Computed values

non-SCC DFTB (tight binding) gives β-quartz silicon(IV) oxide (+1.5% biaxial strain in the (10-10) plane) (remark: without LO-TO splitting) a highest Γ-point phonon frequency of 1201 cm^-1. In the lab, unstrained SiO2 (rutile (stishovite), P42/mnm) shows a highest zone-centre phonon of 967 cm⁻¹ (Raman scattering).
CHGNet 0.3.0 (machine-learned potential) gives Rb2PtS2 (Immm) (-3.6% uniaxial strain along [100], other dimensions held) a strain energy of 7.432 meV atom⁻¹ and an applied uniaxial stress (σ > 0 for tension) of -2.239 GPa.
PET-OMat-S+D3(BJ) (machine-learned potential) predicts that H12CuSnN2O6 (P-1) (-1.5% biaxial strain in the (100) plane) has a volume of 7.5 Å3/atom. As measured, unstrained H12CuSnN2O6 (P-1) has a volume of 7.88 Å³/atom (diffraction).
PBE+D3(BJ) predicts that Ca2 Cd1 O4 Zn1 (P4/mmm) has an enthalpy of formation of -2.11 eV atom⁻¹.
PBE gives LiAu2 (P-3m1) a frequency of the lowest Γ-point optical mode (negative values denote imaginary frequencies) of 34.97 cm^-1.
PBE+D3 predicts that rhombohedral lanthanum aluminium oxide (+3% biaxial strain in the (0001) plane, other dimensions held) has a calculated band gap E$_{g}$ of 4.07 eV. Measurements on unstrained LaAlO3 (R-3c) find a band gap of 5.6 eV (single crystal, optical measurement).
PBEsol predicts that Ga2 In1 Sb3 (P3m1) has a K$_{0}$ of 48 GPa.
BLYP predicts that hcp lanthanum metal (P6$_{3}$/mmc) (-2.4% uniaxial strain along [11-20]) has a density of electronic states g(E) within roughly 0.2 eV on either side of the Fermi level of 2.235 states/eV per atom, an average v$_{F}$ of 2.988 10⁵ m/s, a strain energy of 2.165 meV atom⁻¹ and an applied uniaxial stress (σ > 0 for tension) of -0.800 GPa.
rSCAN gives Al2 As1 Ga6 P7 (P3m1) a calculated smallest direct gap of 1.727 eV.
PBEsol predicts that Ag1 Zr3 (Pm$\bar{3}$m) (remark: without LO-TO splitting) has a highest Γ-point phonon frequency of 198 cm^-1.
MACE-MPA-0 (machine-learned potential) gives Mo3 N4 Ti1 (P2/m) (-2.4% biaxial strain in the (100) plane) a strain energy of 25.75 meV atom⁻¹ and an avg. in-plane stress (+ = tension) of -17.58 GPa.
PBE gives Ge2 S3 Sn1 (Cm) (remark: doubtful: it relaxed to a cell whose proportions differ from the given one's by over 8%) an enthalpy of formation of -0.29 eV atom⁻¹.